Computed values

crystal & space group & case & functional & remark & result & expt. \\
\hline
gallium telluride GaTe & #166 & -1.5% uniaxial strain parallel to [11-20] & HSE06+D3(BJ) & - & volume 28.6 A^3/atom & unstrained GaTe (C2/m): volume = 29.94 Å³/atom (diffraction) \\
Mg2HgZn2Se5 & R3m & +2% uniaxial strain along [11-20] & PET-OMat-S+D3(BJ) (machine-learned potential) & without LO-TO splitting & highest Γ-point phonon frequency 325 cm⁻¹ & - \\
lutetium indium nitride LuInN2 & #141 & - & DFT (PBEsol) & - & volume 12.9 A^3/atom & - \\
Co-Fe-Al compound Co2FeAl & #123 & - & BLYP & - & net spin moment 1.22 μB/atom & Co2FeAl (Fm-3m): saturation moment per atom = 1.35 μB (polycrystal, 4.2 K, SQUID magnetometry) \\
cesium potassium calcium phosphide CsKCa2P2 & #99 & - & DD-r²SCANH & - & theoretical electronic band gap 2.67 eV & - \\
TiRhAg2 & I4/mmm & at 4.5 GPa & r2SCAN meta-GGA & - & unit cell dimension a 3.721 Å; lattice parameter c 8.803 Å; calculated density 9.988 g/cm3; average nearest-neighbour interatomic distance 2.631 Å & - \\
yttrium indium oxide YIn5O9 & #8 & - & r2SCAN meta-GGA & doubtful: the cell and its end members may not have kept one structure & enthalpy of mixing ΔH_mix from the C2/m end members Y2O3 and In2O3 0.720 meV atom⁻¹ & - \\
silver magnesium gallium selenide AgMg2GaSe4 & #121 & - & DFT (PBEsol) & without LO-TO splitting & highest Γ-point phonon frequency 282 cm⁻¹ & - \\
gallium oxide Ga2O3 & #148 & pressure: 6 GPa & DFT-LDA & - & volume 9.7 A^3/atom & Ga2O3 (C2/m) at ambient pressure: volume = 10.44 Å³/atom (273 K, diffraction) \\
YScSn & P4/nmm & - & MACE-MPA-0 (machine-learned potential) & - & isotropic shear modulus μ (Hill approximation) 36.62 GPa; Hill-averaged Young's modulus 90.97 GPa; elastic constant C11 97.07 GPa; elastic constant C12 45.56 GPa; elastic constant C13 33.74 GPa; elastic constant C33 109.0 GPa & - \\
potassium rubidium copper arsenide KRb2Cu3As2 & #166 & - & DFT (PBEsol) & - & conduction-band effective mass 0.43 m_e & - \\
strontium palladium gold silicide SrPdAuSi2 & #119 & - & DFT (PBEsol) & - & lowest ω_opt(Γ) (< 0 if imaginary) 69.19 cm⁻¹ & - \\
cubic CTi & - & uniaxial [001] strain of +1.5%, laterally clamped & GFN1-xTB (tight binding) & - & energy relative to the unstrained structure 3.095 meV atom⁻¹; uniaxial stress (+ tensile, − compressive) 6.387 GPa & - \\
ZnMoO4 & I41/a & - & DFT (PBEsol) & without LO-TO splitting & highest Γ-point phonon frequency 849 cm⁻¹ & ZnMoO4 (P2/c): highest zone-centre phonon = 878 cm⁻¹ (powder, FT-Raman) \\
Mg-Y-Cu compound MgYCu2 & #194 & - & AM05 & - & DOS within ~0.2 eV of E_F 0.760 states/eV per atom & - \\
AlBGaP3 & #156 & - & SCAN+rVV10 & - & volume 17.3 A^3/atom & - \\
B2 AlRh & #221 & (111) biaxial strain, ε = +2% & HSE06 hybrid DFT & - & theoretical electronic band gap 0.00 eV & - \\
Ti-Au-In-Ga compound Ti2Au2InGa3 & #69 & - & r2SCAN meta-GGA & - & volume 16.8 A^3/atom & - \\
SSe2Zn3 & #156 & - & r²SCAN-L & - & theoretical electronic band gap 1.68 eV & - \\
GaScIn2N4 & Cm & - & HSE06 hybrid DFT & without LO-TO splitting & highest Γ-point phonon frequency 635 cm⁻¹ & - \\
Ga & #166 & pressure: 1 GPa & PET-OMat-S (machine-learned potential) & - & volume 22.3 A^3/atom & Ga (Cmcm) at ambient pressure: volume = 18.68 Å³/atom (257 K, diffraction) \\
ordered In0.8Al0.2N & #160 & - & PET-OMAD-S (machine-learned potential) & - & lowest ω_opt(Γ) (< 0 if imaginary) 52.76 cm⁻¹ & - \\
InAlO3 & R32 & - & vdW-DF & doubtful: it includes the strain energy of another functional's geometry & formation energy -2.36 eV per atom & - \\
ordered Si0.75Ge0.25 & #225 & - & WC & doubtful: the k-mesh, or the interpolation on it, may be too coarse & DOS within ~0.2 eV of E_F 0.449 states/eV per atom; average Fermi velocity 14.42 10⁵ m/s & - \\